Calculated properties

GGA-PBE run on Ga4PAs2Sb (space group Pmm2) finished: bulk modulus K = 55 GPa
r²SCAN+D3(BJ) run on Mo2SSe3 (space group P2/m, No. 10), +4.5% shear strain between [010] and [001] finished: strain energy = 2.054 meV atom⁻¹, τ_shear = 0.693 GPa
r²SCAN run on MnFe3 (space group Pmm2, No. 25), -0.8% biaxial strain in the (010) plane finished: calculated band gap Eg = 0.00 eV
GGA-PBEsol run on Bi2ZrWO8 (space group C2, No. 5), -1.2% biaxial strain in the (010) plane (remark: doubtful) finished: electron band mass = 0.85 m0
SCAN run on Pb2CGe (space group P3m1) finished: D(E) averaged from about 0.2 eV below to about 0.2 eV above EF = 0.414 states/eV per atom
GGA-PBEsol run on CuPt-type InGaP2, +1.5% biaxial strain in the (0001) plane finished: reciprocal of the direction-averaged inverse hole effective mass = 0.142 m0
r²SCAN run on ScBa2NbO6 (space group P4/mmm) finished: mean atomic volume = 14.0 Å^3/atom
HSE06@PBE run on alpha-arsenic monosulfide finished: calculated direct gap Eg,dir = 2.434 eV
GGA-PBEsol run on MgCdHfGeO6 (space group R3) finished: mean atomic volume = 11.0 Å^3/atom
GGA-PBE run on YScAlN3 (space group Cm, No. 8) finished: electron band mass = 0.24 m0
PW91 run on HgZnS2 (space group P3m1, No. 156) finished: reciprocal of the direction-averaged inverse hole effective mass = 0.201 m0
rev-vdW-DF2 run on PdMoTe4 (space group P-3m1, No. 164), at 1.5 GPa finished: lattice parameter along the a axis = 3.815 angstrom, unit-cell edge length c = 11.71 angstrom, ρ = 8.017 g/cm^3, ⟨dNN⟩ = 2.716 angstrom, shortest Mo–neighbor distance in the first coordination shell = 2.767 angstrom, maximum first-shell Mo–neighbour separation r_max = 2.767 angstrom
DFT-LDA run on beta-Ge3N4 (space group P63/m) finished: calculated band gap Eg = 2.76 eV
GGA-PBEsol run on FeSeO4 (iron(II) selenate) (space group Cmcm, No. 63) (remark: not the ground state) finished: mean atomic volume = 10.8 Å^3/atom
MEAM (force field) run on hexagonal close-packed metallic rhodium finished: mean atomic volume = 13.7 Å^3/atom; vs observed: Rh (Fm-3m): volume = 13.75 Å³/atom (diffraction)
GGA-PBE run on Pt3NiGeSi3 (space group Pm), at 8 GPa finished: mean atomic volume = 14.3 Å^3/atom